DFT results

PBE gives the Rh-Ni-Al compound RhNiAl2 in #123 ([001] axis strained uniaxially by -1.2%) a lattice constant a of 2.974 Å, a c of 5.800 Å, a crystal density of 6.979 g/cm^3, an average nearest-neighbor distance of 2.537 Å, a shortest center-to-vertex distance in the Rh coordination polyhedron of 2.589 Å and a longest Rh bond length in the first coordination shell of 2.589 Å.
HSE06@PBE gives aluminum phosphate (AlPO4) in #4 (under biaxial strain of +3% in the (010) plane) a computed direct band gap of 7.151 eV.
LDA gives the Ag-In compound Ag3In4 in #139 (under biaxial strain of +1.5% in the (001) plane) a lattice constant a of 3.125 Å, a c of 28.84 Å, a crystal density of 9.231 g/cm^3, an average nearest-neighbor distance of 2.955 Å, a shortest center-to-vertex distance in the Ag coordination polyhedron of 2.944 Å and a longest Ag bond length in the first coordination shell of 3.125 Å.
PBEsol predicts that ordered GdGe0.5Si0.5 in #38 (under biaxial strain of +1.6% in the (001) plane) has a net spin moment of 3.61 Bohr magnetons per atom.
PBE gives Cs2TiGe3O9 in #176 (under biaxial strain of +1.5% in the (0001) plane) a lattice constant a of 7.428 Å, a c of 10.47 Å, a crystal density of 4.484 g/cm^3, an average nearest-neighbor distance of 1.973 Å, a shortest center-to-vertex distance in the O coordination polyhedron of 1.743 Å and a longest O bond length in the first coordination shell of 1.827 Å. Measurements on unstrained Cs2TiGe3O9 (P63/m) find a = 7.191, c = 10.36 Å (diffraction).
mBJ gives scandium oxide (Sc2O3) in #12 (in the Ga2O3 lattice) a computed direct band gap of 4.296 eV. In experiments on unstrained Sc2O3 (cubic, Ia-3), the band gap is 6.0 eV.
PBEsol gives the Ag-Au compound AgAu2 in #71 (under biaxial strain of -1.5% in the (001) plane) (remark: without LO-TO splitting) a highest-frequency Γ mode without LO–TO splitting of 150 cm^-1.
r²SCAN predicts that VWN2 in Pmn21 (+4.5% biaxial strain in the (001) plane, other dimensions held) has a computed bandgap of 0.00 eV.
SevenNet-0 (machine-learned potential) gives theta-tantalum nitride in #187 (under biaxial strain of +1% in the (0001) plane) a volume of 11.1 A^3/atom. When unstrained TaN (P-6m2) is measured, the volume is 10.78 Å³/atom (diffraction).
AM05 predicts that Ti3CoPd2Ge3 in Amm2 has a computed bandgap of 0.00 eV.
PBE gives L12 LuAl3 (under biaxial strain of +2% in the (001) plane) a volume of 19.0 A^3/atom.
PBE predicts that indium phosphate (InPO4) in #65 has a m_h* (harmonic average over directions) of 1.556 mₑ, an arithmetic mean of the Voigt and Reuss shear moduli of 89.92 GPa, a polycrystalline Young's modulus (Hill) of 233.7 GPa, a VRH Poisson's ratio of 0.300 and a longitudinal sound velocity v_l (polycrystalline) of 7.478 km/s.
PBEsol predicts that ZrSnSe4 in I-4 (+3% biaxial strain in the (110) plane) has an E_strained − E_unstrained of 4.476 meV atom⁻¹ and an average in-plane stress (σ_xx + σ_yy)/2 (tensile > 0) of 0.885 GPa.
PET-MAD-S 1.6 (machine-learned potential) gives Li2TaNbO6 in R-3 (-3% uniaxial strain along [11-20]) a volume of 10.4 A^3/atom.
PBE predicts that B1 titanium carbide (remark: without LO-TO splitting) has a highest-frequency Γ mode without LO–TO splitting of 515 cm^-1.
rSCAN gives the Fe-Co-Pt compound Fe3Co3Pt2 in #47 (remark: doubtful: it includes the strain energy of another functional's geometry) an E_f of -0.17 eV atom⁻¹.